DFT results

DFT (PBEsol) predicts that Ca2Sc2AlZn7 (Pm) (far pair) (remark: doubtful) has a pair interaction energy (negative = attractive) of 0.024 eV.
WC predicts that LaZnGe2 (Cmcm) has an electronic density of states near the Fermi level (within about 0.2 eV) of 0.346 states/eV per atom.
r2SCAN meta-GGA gives Mn2IrPtSn2 (P-4m2) an electronic density of states near the Fermi level (within about 0.4 eV) of 0.607 states/eV per atom, a spin polarisation in the vicinity of the Fermi level of -24.31 %, a Voigt–Reuss–Hill shear modulus of 34.22 GPa, a VRH Young's modulus of 93.81 GPa, a largest local spin magnetic moment μ_spin of 4.126 μ_B and a Poisson's ratio (Hill) of 0.371. As measured, MnPt0.5Ir0.5Sn (alloy, cubic half-Heusler, F-43m) has an ordered moment of 3.17 μB (for Mn, 2 K, powder neutron diffraction).
HISS predicts that a Mn3Ga2Al(100) slab (Cmmm) (5.7 Å film) (remark: doubtful: it includes the strain energy of another functional's geometry) has a specific surface energy of 0.7 J/m^2.